Simulation summary

According to r2SCAN, zinc-blende BeSe (F-43m) has a bulk modulus of 80 GPa. When it is measured, the bulk modulus is 92.2 GPa (zinc blende (B3), powder, 300 K).
At the r2SCAN+U level, monoclinic MnVO4 (Cm) shows a net magnetic moment of 0.7 μB/atom.
According to r2SCAN+rVV10, rhombohedral YAg2BiSe4 (R-3m) has a volume of 24 Å³/atom.
At the PBE level, LiScAsH (P-6m2) shows a net magnetic moment of 0.0 μB/atom.
According to PBE, LiMnF4 (P21/c) has a largest atomic moment of 3.12 μB, a magnetisation of 0.00 T and a lead of parallel spins over the best other order of -6 meV per magnetic atom.
At the r2SCAN level, cubic TcO3 (Pm-3m) shows a density of 4.66 g/cm³, an energy above competing phases of 14 meV/atom, a cohesive energy of 5.14 eV/atom and a states at Fermi level of 0.24 per eV per atom.
According to r2SCAN+U, cubic Cs2CdNiF6 (Fm-3m) has a density of 5.67 g/cm³ and an energy above competing phases of 17 meV/atom.
At the r2SCAN+rVV10 level, CsNaH2 (P63/mmc) shows a volume of 21 Å³/atom.